First-principles data

DFT (r2SCAN) run on V-Ni-Cu compound V₃Ni₉Cu₄ (space group P2₁/m, monoclinic) finished: mean atomic volume = 11 Å^3/atom
DFT (r2SCAN) run on La₃Ge₂Si (space group Pnma, orthorhombic) finished: mean atomic volume = 27 Å^3/atom
DFT (r2SCAN) run on Cu3O (space group I-4m2) finished: mean atomic volume = 12 Å^3/atom
HSE06+D3 run on Cs10As2S3 (space group P4/mmm) finished: mean atomic volume = 40 Å^3/atom
DFT (r2SCAN) run on V₁₅IrB₁₆ (vanadium iridium boride) (space group Pmm2, orthorhombic) finished: mean atomic volume = 9 Å^3/atom
DFT (r2SCAN) run on V₃MoC₃ (vanadium molybdenum carbide) (space group I4̄3m, cubic) finished: mean atomic volume = 10 Å^3/atom
DFT (r2SCAN) run on Zr(CO₃)(OH)₂ (space group P2₁, monoclinic) finished: mean atomic volume = 8 Å^3/atom
DFT (r2SCAN) run on CoAl2 (space group Fd-3m) finished: mean atomic volume = 13 Å^3/atom
DFT (r2SCAN) run on ScInAl2O6 (space group P21/m) finished: mean atomic volume = 11 Å^3/atom
DFT (r2SCAN) run on K-Na compound KNa₇ (space group Fm3̄m, cubic) finished: mean atomic volume = 42 Å^3/atom
DFT (r2SCAN) run on Mn-Ni-In compound MnNi₂In₂ (space group P3̄m1, trigonal) finished: mean atomic volume = 16 Å^3/atom
DFT (r2SCAN) run on ScHf₂Ti₆N₁₁ (scandium hafnium titanium nitride) (space group C2/m, monoclinic) finished: mean atomic volume = 10 Å^3/atom
DFT (r2SCAN) run on GaIrO4 (space group Cmmm) finished: mean atomic volume = 10 Å^3/atom
DFT (r2SCAN) run on Tm-Ni-Zn compound Tm₆Ni₁₃Zn₃ (space group R3̄m, rhombohedral) finished: mean atomic volume = 16 Å^3/atom
DFT (r2SCAN) run on Sc₄ZrN₅ (scandium zirconium nitride) (space group Cmmm, orthorhombic) finished: mean atomic volume = 11 Å^3/atom
DFT (r2SCAN) run on KTlLa₄O₄Te₃ (space group I4mm, tetragonal) finished: mean atomic volume = 25 Å^3/atom
DFT-PBEsol run on Ni5AuB4 (space group C2/m) finished: mean atomic volume = 9 Å^3/atom
DFT (r2SCAN) run on SrTa2O6 (space group P-31m) finished: mean atomic volume = 14 Å^3/atom [expt.: SrTa2O6 (Pnma): volume = 13.12 Å³/atom (diffraction)]
DFT (r2SCAN) run on Zr₉N₁₀ (zirconium nitride) (space group C2/m, monoclinic), spin-restricted finished: mean atomic volume = 14 Å^3/atom
r2SCAN+rVV10 run on Ge(SeO4)2 (space group P-3) finished: mean atomic volume = 12 Å^3/atom
DFT (r2SCAN) run on Nb₁₂NiSi₅ (niobium nickel silicide) (space group I422, tetragonal) finished: mean atomic volume = 16 Å^3/atom
DFT (r2SCAN) run on RbHf₇Zr₂N₁₀ (rubidium hafnium zirconium nitride) (space group R3̄m, rhombohedral) finished: mean atomic volume = 13 Å^3/atom
hybrid DFT (HSE06) run on CaNdAlO4 (space group Pnma) finished: mean atomic volume = 15 Å^3/atom
DFT (r2SCAN) run on Ni11Ge3Si3 (space group P-62m) finished: mean atomic volume = 11 Å^3/atom
DFT (r2SCAN) run on Hf-Cu-Pb compound Hf₈Cu₅Pb₂ (space group Cmmm, orthorhombic) finished: mean atomic volume = 20 Å^3/atom
hybrid DFT (HSE06) run on H-type La2Si2O7 (space group P-1) finished: mean atomic volume = 14 Å^3/atom [expt.: volume = 13.17 Å³/atom (diffraction)]
r2SCAN+rVV10 run on Ra2PO2N2H (space group Cmc21) finished: mean atomic volume = 16 Å^3/atom
DFT (r2SCAN) run on Ti₁₅TeO₃₂ (space group P1, triclinic) finished: mean atomic volume = 11 Å^3/atom
DFT (r2SCAN) run on Ba₂TeSe₅ (space group Cmm2, orthorhombic) finished: mean atomic volume = 30 Å^3/atom
r2SCAN+rVV10 run on Cs2SiAsP (space group C2/m) finished: mean atomic volume = 34 Å^3/atom
DFT (r2SCAN) run on Cs₃Na₉(BO₃)₄ (space group Cm, monoclinic) finished: mean atomic volume = 14 Å^3/atom
DFT (r2SCAN) run on LiSrMgGaSe4 (space group I-4) finished: mean atomic volume = 25 Å^3/atom